DFT results

| compound | space group | case | method | remark | result | observed |
|---|---|---|---|---|---|---|
| monoclinic SnGe$_2$O$_6$ | C2, no. 5 | -1% (010) biaxial strain | DFT (PBE) | doubtful | harmonic mean of the directional hole effective masses 5.221 m_0 | - |
| orthorhombic ordered W$_{0.5}$Mo$_{0.5}$ | Cmme, no. 67 | +3% (100) biaxial strain | r2SCAN meta-GGA | - | longest Mo–X distance (X = first-shell neighbor) 2.779 Å; (100) out-of-plane strain -1.971 % | - |
| orthorhombic Mo$_2$W | Fmmm, no. 69 | uniaxial strain ε = -1% along [010] | DFT (PBE) | - | length of lattice vector a 3.181 Å; unit cell dimension b 4.442 Å; unit-cell edge length c 13.49 Å; mass density 13.10 g/cm^3; average distance from each atom to its closest neighbor 2.732 Å; shortest W nearest-neighbour distance 2.732 Å | - |
| IrCuAl2 | P4/mmm | - | PET-OMat-S (machine-learned potential) | - | isotropic shear modulus μ (Hill approximation) 63.68 GPa; VRH-averaged elastic modulus E 168.6 GPa; C$_{11}$ 236.6 GPa; C$_{12}$ 109.7 GPa; C$_{13}$ 143.3 GPa; C$_{33}$ 173.9 GPa | - |
| ordered In$_{0.5}$Ga$_{0.5}$S | - | two-dimensional (2D) nanosheet, ε$_{xx}$ = +1%, other strain components zero, x ∥ shortest lattice vector | DFT (PBE) | - | calculated min. direct gap 1.889 eV | - |
| SnGeSi2O8 | C2 | +0.8% uniaxial strain along [100] | HSE06@PBE | - | calculated band-gap energy 5.34 eV | - |
| orthorhombic Pb$_4$Na$_9$ | Cmcm, no. 63 | - | DFT-LDA | doubtful: it includes the strain energy of another functional's geometry | ΔH$_f$ -0.20 eV/atom | Pb4Na9 (P63/mmc): formation enthalpy -272 kJ/mol, or -0.217 eV/atom (298 K) |
| SnTiSSe$_3$ | - | two-dimensional (2D) nanosheet, ε$_{xx}$ = +2%, other strain components zero, x ∥ shortest lattice vector | DFT (PBE) | - | uniaxial membrane stress (negative in compression) 1.210 N/m | - |
| trigonal ZnCd$_3$Se$_2$Te$_2$ | P3m1, no. 156 | uniaxial strain ε = -4.5% along [0001] | Stillinger-Weber (force field) | - | E(ε) − E(0) 11.83 meV/atom; σ (uniaxial, tension positive) -3.039 GPa | - |
| SnZnO2 | P4mm | - | r2SCAN+rVV10 | - | volume per atom 16.7 Å^3/atom | - |
| rhombohedral germanium selenide | - | -1% (0001) biaxial strain | DFT (PBEsol) | - | volume per atom 21.5 Å^3/atom | unstrained GeSe (Pnma): volume 22.57 Å³/atom (diffraction) |
| delta-hafnium nitride | - | - | PBE+SOC | - | volume per atom 11.7 Å^3/atom | volume 11.53 Å³/atom (diffraction) |
| tetragonal SnMgO$_2$ | P4mm, no. 99 | - | r2SCAN+D3(BJ) | - | volume per atom 17.3 Å^3/atom | - |
| LiIrGa2 | Fm-3m | - | DFT-LDA | - | volume per atom 13.3 Å^3/atom | volume 13.53 Å³/atom (diffraction) |
| trigonal Al$_3$PtNi | P3m1, no. 156 | - | DFT-LDA | doubtful: it includes the strain energy of another functional's geometry | ΔH$_f$ -0.81 eV/atom | - |
| FeAs | P63/mmc | started as P63/mmc | DFT (PBEsol) | - | length of lattice vector a 3.588 Å; unit-cell edge length c 4.844 Å; mass density 8.041 g/cm^3; average distance from each atom to its closest neighbor 2.400 Å; shortest Fe–X distance (X any atom) 2.400 Å | FeAs (Pnma): density 7.83 g/cm³ |
| cubic ordered InSb$_{0.25}$P$_{0.75}$ | P$\bar{4}$3m, no. 215 | +4.5% (001) biaxial strain, out-of-plane dimension fixed | PET-OMAD-S (machine-learned potential) | - | E(ε) − E(0) 39.32 meV/atom; mean in-plane stress (negative in compression) 4.593 GPa | - |
| C3GeSi6 | R3m | - | PET-MAD-S 1.6 (machine-learned potential) | - | ΔH$_f$ 0.29 eV/atom | - |
| tetragonal TiRuSr$_2$O$_6$ | P4/mmm, no. 123 | +1.6% (001) biaxial strain | DFT (PBE) | - | mean density of states in a window of roughly ±0.2 eV centred on E$_F$ 0.375 states/eV per atom; spin polarization near the Fermi level 17.45 %; E(ε) − E(0) 6.412 meV/atom; mean in-plane stress (negative in compression) 5.286 GPa | - |
| Hf2ZrWN4 | P2/m | - | PET-OMat-S (machine-learned potential) | - | compression modulus 278 GPa | - |
| tetragonal Zn$_2$PbPSb | P4mm, no. 99 | in the PbZn$_2$PAs lattice | SCAN | doubtful | mean density of states in a window of roughly ±0.2 eV centred on E$_F$ 0.204 states/eV per atom | - |
| TaNbP2 | Imm2 | -1% biaxial strain in the (010) plane | PET-OMat-S (machine-learned potential) | - | softest optical mode frequency at q = 0 (negative if unstable) 158.6 cm^-1 | - |
| trigonal MoNbN | P3m1, no. 156 | - | TPSS | - | calculated band-gap energy 0.00 eV | - |
| Sr2ZrTiO6 | Pmm2 | - | DFT (PBE) | - | volume per atom 13.6 Å^3/atom | - |
| Ga$_6$TeSe$_2$S$_3$ | - | two-dimensional (2D) nanosheet, uniaxial ε = +1.6% along the shortest lattice translation | DFT-LDA | - | harmonic mean of the directional hole effective masses 2.282 m_0 | - |
| tetragonal TiSnBa$_2$O$_6$ | P4/mmm, no. 123 | -1% (001) biaxial strain | PET-MAD-S 1.6 (machine-learned potential) | - | E(ε) − E(0) 2.843 meV/atom; mean in-plane stress (negative in compression) -3.438 GPa | - |
| monoclinic AlGaO$_3$ | Cm, no. 8 | +1.5% (100) biaxial strain | WC | doubtful | harmonic mean of the directional hole effective masses 3.352 m_0 | - |
| InAlZnO4 | R3m | +1% biaxial strain in the (0001) plane | SevenNet-0 (machine-learned potential) | - | volume per atom 11.8 Å^3/atom | - |
| cubic CoVSi | F$\bar{4}$3m, no. 216 | +3% (001) biaxial strain, out-of-plane dimension fixed | DFT-LDA | - | E(ε) − E(0) 33.56 meV/atom; mean in-plane stress (negative in compression) 13.35 GPa | - |
| rhombohedral yttrium indium oxide | R32, no. 155 | - | SevenNet-l3i5+D3(BJ) (machine-learned potential) | - | isotropic shear modulus μ (Hill approximation) 55.72 GPa; VRH-averaged elastic modulus E 148.3 GPa; C$_{11}$ 247.9 GPa; C$_{12}$ 132.4 GPa; C$_{13}$ 103.5 GPa; C$_{33}$ 174.9 GPa | - |
| PtSeTe | P3m1 | -1.2% uniaxial strain along [11-20] | DFT (PBEsol) | - | mean transverse strain ε$_{trans}$ 0.469 % | - |
| monoclinic ordered MoS$_{1.25}$Se$_{0.75}$ | Pm, no. 6 | +1.6% (001) biaxial strain | HSE06@PBE | - | calculated band-gap energy 1.08 eV | - |